Computed values

ZrCl<sub>2</sub>I<sub>2</sub> (P2/c), neutral v<sub>Cl</sub> defect, supercell of 30 atoms; N12; computed maximum bandgap in the neighbourhood of the Fermi energy: 1.804 eV; computed gap between the highest occupied and lowest unoccupied levels: 0.147 eV
LiNbO3-type magnesium titanate, W<sub>Ti</sub> defect, 1/8 substitution; DD-r2SCANH; computed maximum bandgap in the neighbourhood of the Fermi energy: 3.483 eV; net spin magnetic moment per cell: 2 Bohr magnetons; maximum spin magnetic moment on a single atom: 1.429 Bohr magnetons [experimental value: undoped MgTiO3 (geikielite, R-3): band gap 3.7 eV]
Rb3MnH5 (I4/mcm), neutral H vacancy (1-fold site), periodic cell with 36 atoms; DD-RSH-CAM (remark: not the ground state; doubtful: the run may have ended in a false, metastable or unconverged electronic or spin state); computed maximum bandgap in the neighbourhood of the Fermi energy: 2.258 eV; computed gap between the highest occupied and lowest unoccupied levels: 2.258 eV; net spin magnetic moment per cell: 19 Bohr magnetons
Sn<sub>3</sub>Ge<sub>2</sub>SiN<sub>8</sub> (Cm), neutral v<sub>N</sub> defect (site 6 of 6), supercell of 28 atoms; HSE06; computed maximum bandgap in the neighbourhood of the Fermi energy: 0.773 eV; computed gap between the highest occupied and lowest unoccupied levels: 0.000 eV
MgZrSi<sub>2</sub>O<sub>7</sub> (C2), neutral H<sub>i</sub> defect, supercell of 33 atoms; LDA; computed maximum bandgap in the neighbourhood of the Fermi energy: 4.352 eV; computed gap between the highest occupied and lowest unoccupied levels: 0.062 eV
Li5CuO4 (C2/m); PBEsol; computed maximum bandgap in the neighbourhood of the Fermi energy: 1.017 eV; computed gap between the highest occupied and lowest unoccupied levels: 1.017 eV
MgSn3Zn2O6 (Cm), neutral Sn vacancy (site 1 of 3), 24-atom cell; HSE06+D3(BJ); computed maximum bandgap in the neighbourhood of the Fermi energy: 1.597 eV; computed gap between the highest occupied and lowest unoccupied levels: 1.256 eV
BiTaO4 (P-1), Nb substituting for Bi (site 1 of 2), 1 in 4; PBE0; computed maximum bandgap in the neighbourhood of the Fermi energy: 2.300 eV; computed gap between the highest occupied and lowest unoccupied levels: 2.268 eV; net spin magnetic moment per cell: 2 Bohr magnetons [experimental value: undoped BiTaO4 (P-1): band gap 3.06 eV (powder, UV-vis diffuse reflectance)]
MnN4H8Cl2 (C2/m); r2SCANh; computed maximum bandgap in the neighbourhood of the Fermi energy: 4.405 eV; computed gap between the highest occupied and lowest unoccupied levels: 4.405 eV; maximum spin magnetic moment on a single atom: 4.498 Bohr magnetons
SnGe3Se8 (C2), Te substituting for Se (site 4 of 4), 1 in 24; r2SCAN; computed maximum bandgap in the neighbourhood of the Fermi energy: 1.729 eV; computed gap between the highest occupied and lowest unoccupied levels: 1.729 eV
AuAgF<sub>6</sub> (P312); HSE06; computed maximum bandgap in the neighbourhood of the Fermi energy: 2.542 eV; computed gap between the highest occupied and lowest unoccupied levels: 2.542 eV
In<sub>2</sub>Ga<sub>2</sub>SSe<sub>3</sub> (P3m1); GW (G₀W₀@r2SCAN); computed maximum bandgap in the neighbourhood of the Fermi energy: 1.746 eV; computed gap between the highest occupied and lowest unoccupied levels: 1.746 eV
YC<sub>3</sub>O<sub>6</sub>H<sub>3</sub> (R3m), N<sub>O</sub> defect (2-fold site), 1/12 substitution; HSE06; computed maximum bandgap in the neighbourhood of the Fermi energy: 3.354 eV; computed gap between the highest occupied and lowest unoccupied levels: 3.354 eV; net spin magnetic moment per cell: 1 Bohr magnetons; maximum spin magnetic moment on a single atom: 0.434 Bohr magnetons
Mg<sub>3</sub>MnN<sub>3</sub> (P3), neutral v<sub>Mn</sub> defect, supercell of 42 atoms; N12-SX (remark: doubtful); computed maximum bandgap in the neighbourhood of the Fermi energy: 1.273 eV
CsLiCl2 (P4/nmm), Br substituting for Cl (6-fold site), 1 in 16; optB88-vdW; computed maximum bandgap in the neighbourhood of the Fermi energy: 5.105 eV; computed gap between the highest occupied and lowest unoccupied levels: 5.105 eV
gallium diiodide (C2), Br<sub>I</sub> defect (site 2 of 2), 1/16 substitution; revM11; computed maximum bandgap in the neighbourhood of the Fermi energy: 8.261 eV; computed gap between the highest occupied and lowest unoccupied levels: 8.261 eV
PtGeS<sub>2</sub>Se (C2/m), P<sub>S</sub> defect (2-fold site), 12.5% P-doped; GW (G₀W₀@r2SCAN); computed maximum bandgap in the neighbourhood of the Fermi energy: 0.657 eV; computed gap between the highest occupied and lowest unoccupied levels: 0.633 eV
Ba<sub>6</sub>ZrS<sub>8</sub> (Fm-3m), neutral v<sub>S</sub> defect (6-fold site), supercell of 30 atoms; HSE06 (remark: doubtful); computed maximum bandgap in the neighbourhood of the Fermi energy: 2.518 eV
wurtzite ZnTe (P63mc), Hf substituting for Zn, 1 in 18; PBEsol (remark: doubtful: the moment doesn't fit the electron count, so bands are partly filled on this k-mesh); computed maximum bandgap in the neighbourhood of the Fermi energy: 1.321 eV; computed gap between the highest occupied and lowest unoccupied levels: 0.000 eV [experimental value: ZnTe (P63mc): band gap 2.3 eV (nanostructure, micro-photoluminescence of single nanowires at room temperature)]
Ag4CdGe2S7 (Cc); OFR2; computed maximum bandgap in the neighbourhood of the Fermi energy: 0.822 eV; computed gap between the highest occupied and lowest unoccupied levels: 0.822 eV
cubic barium zirconate, Y<sub>Ba</sub> defect, 1/8 substitution; LDA; computed maximum bandgap in the neighbourhood of the Fermi energy: 3.359 eV; computed gap between the highest occupied and lowest unoccupied levels: 0.000 eV [experimental value: undoped BaZrO3 (cubic perovskite, Pm-3m): band gap 5.3 eV]
Cs<sub>2</sub>Cu<sub>2</sub>SSe (Amm2); PBEsol; computed maximum bandgap in the neighbourhood of the Fermi energy: 1.461 eV; computed gap between the highest occupied and lowest unoccupied levels: 1.461 eV
Mo2S2SeTe (P-6m2), neutral Te-on-S antisite (site 1 of 2), 36-atom cell; HSE06+D3(BJ); computed maximum bandgap in the neighbourhood of the Fermi energy: 0.253 eV; computed gap between the highest occupied and lowest unoccupied levels: 0.253 eV
CdHgTe<sub>2</sub>, Cu<sub>Hg</sub> defect in a sheet, 1/8 substitution; HSE06; computed maximum bandgap in the neighbourhood of the Fermi energy: 1.361 eV; computed gap between the highest occupied and lowest unoccupied levels: 0.000 eV